Simulation summary

optB86b-vdW gives a two-dimensional (2D) nanosheet of Hf3Se5Te [Cm, #8] (layer count 2) a calculated energy gap of 0.00 eV. Measurements on bulk InGaO3 (β-Ga2O3 type, C2/m) find a band gap of 3.3 eV (approximate). PBE0@PBE predicts that InGaO3 (0001) [R-3, #148] (4.7 Å slab) has a calculated energy gap of 3.69 eV. PBE0@PBE gives PbFCl-type BaFCl a calculated energy gap of 7.65 eV. As measured, InNi2La2 (P4/mbm) has a band gap of 0 eV (tetragonal Mo2FeB2 type, metallic, no gap). r2SCAN meta-GGA predicts that InNi2La2 [P4/mbm, #127] has a calculated energy gap of 0.00 eV. In the lab, LiBaF3 (Pm-3m) shows a band gap of 9.8 eV. PW91 predicts that inverse perovskite barium lithium fluoride has a calculated energy gap of 6.64 eV. HSE06 hybrid DFT predicts that a two-dimensional (2D) nanosheet of PtSnSe3S has a calculated energy gap of 1.69 eV. In experiments on bulk Al2O3 (θ, C2/m), the band gap is 7.4 eV. PBE0@PBE predicts that theta-aluminium oxide (100) [C2/m, #12] (17.4 Å slab) has a calculated energy gap of 6.78 eV. rSCAN gives Sc2In2Se3Te3 [Imm2, #44] a calculated energy gap of 0.00 eV. HSE06@PBE gives ZrPtSi [F-43m] a calculated energy gap of 1.61 eV. Measurements on bulk Ga3Ti (tetragonal, I4/mmm) find a band gap of 0 eV (a metal, no gap). GGA-PBE predicts that D022-Ga3Ti (100) (7.5 Å slab) has a calculated energy gap of 0.00 eV. HSE06@PBE predicts that In5GaSe6 [Cm] has a calculated energy gap of 0.90 eV. HSE06@PBE gives a two-dimensional (2D) nanosheet of Cd3ZnSe4 [I-42m, #121] (layer count 3) a calculated energy gap of 1.91 eV. HSE06@PBE predicts that Ba4Cl5F3 [Pm, #6] has a calculated energy gap of 6.58 eV. As measured, bulk Y2O3 (Ia-3) has a band gap of 5.8 eV. GGA-PBEsol gives hexagonal yttrium(III) oxide (11-20) [P-3m1, #164] (3.7 Å slab) a calculated energy gap of 2.84 eV. As measured, HfTiO4 (orthorhombic, Pbcn) has an optical gap of 3.42 eV (film, annealed, indirect allowed transition, XPS Hf:Ti 0.38:0.62, optical absorption). LDA+U gives the (100) facet of HfTiO4 (hafnium titanate) [I-4m2, #119] (7.8 Å slab) a calculated energy gap of 3.22 eV. When bulk NbAs (I41md) is measured, the band gap is 0 eV (a metal, no gap). GGA-PBE gives the (110) surface of NbAs [I41md] (7.3 Å film) a calculated energy gap of 0.00 eV.